DFT results

## Er (space group P63/mmc)
vdW-DF3-opt2 results
lattice parameter along the a axis: 3.527 Å
lattice parameter c: 5.472 Å
observed: a = 3.55, c = 5.59 Å (hcp)

## chalcopyrite AgGaSe2 (space group I-42d)
DFT-HSE06 results
lattice parameter along the a axis: 6.042 Å
lattice parameter c: 11.026 Å
observed: a = 5.988, c = 10.88 Å

## CdI2-type PdTe₂
r2SCANh results
lattice parameter along the a axis: 4.055 Å
lattice parameter c: 5.257 Å
observed: a = 4.03, c = 5.12 Å

## NiYSb (space group F4̄3m)
BEEF-vdW results
lattice parameter along the a axis: 6.395 Å
observed: a = 6.312 Å (diffraction)

## SnCoCu₂S₄ (space group I4̄2m)
B3LYP results
lattice parameter along the a axis: 5.499 Å
lattice parameter c: 11.071 Å
observed: a = 5.396, c = 10.789 Å (X-ray powder diffraction)

## Ca5(PO4)3F (space group P63/m)
LAK results
lattice parameter along the a axis: 9.382 Å
lattice parameter c: 6.883 Å
observed: a = 9.367, c = 6.882 Å (fluorapatite, powder)

## rock-salt RbI (space group Fm3̄m)
DFT-r2SCAN results
lattice parameter along the a axis: 7.400 Å
observed: a = 7.341 Å (rock-salt)

## α-BeH₂ (space group Ibam)
optB86b-vdW results
lattice parameter along the a axis: 4.076 Å
b-axis length: 8.939 Å
lattice parameter c: 7.629 Å
observed: a = 4.16, b = 9.082, c = 7.707 Å (diffraction, on the paper's own axes)

## titanite-type CaSi₂O₅ (space group C2/c)
DFT (LDA) results
lattice parameter along the a axis: 6.281 Å
b-axis length: 8.319 Å
lattice parameter c: 6.510 Å
beta: 113.29 °
observed: a = 6.342 Å (single crystal, single-crystal X-ray diffraction at room pressure, on the paper's own axes)

## Sr2ZnSn2OS6 (space group P-421m)
DFT-PBE results
lattice parameter along the a axis: 9.786 Å
lattice parameter c: 6.415 Å
observed: a = 9.664, c = 6.33 Å (tetragonal)

## EuSe₂ (space group I4/mcm)
vdW-DF2 results
lattice parameter along the a axis: 6.595 Å
lattice parameter c: 7.921 Å
observed: a = 6.396, c = 7.859 Å (tetragonal, single crystal, 273 K, single-crystal X-ray diffraction)

## ScOs2 (space group P63/mmc)
DFT-HSE06 results
lattice parameter along the a axis: 5.153 Å
lattice parameter c: 8.506 Å
observed: a = 5.179, c = 8.484 Å (hexagonal Laves C14, MgZn2-type, 300 K, powder XRD)

## V₂FeO₄ (space group Fd3̄m)
DFT-r2SCAN results
lattice parameter along the a axis: 8.377 Å
observed: a = 8.453 Å (coulsonite)

## A15 GaCr₃
rev-vdW-DF2 results
lattice parameter along the a axis: 4.564 Å
observed: a = 4.645 Å (Cr3Si type)

## AlNiY (space group P6̄2m)
r2SCAN+D3 results
lattice parameter along the a axis: 6.975 Å
lattice parameter c: 3.793 Å
observed: a = 7.039 Å (single crystal, single-crystal X-ray diffraction)

## Ba2ZnWO6 (space group Fm-3m)
DFT-r2SCAN results
lattice parameter along the a axis: 8.126 Å
observed: a = 8.118 Å (powder XRD)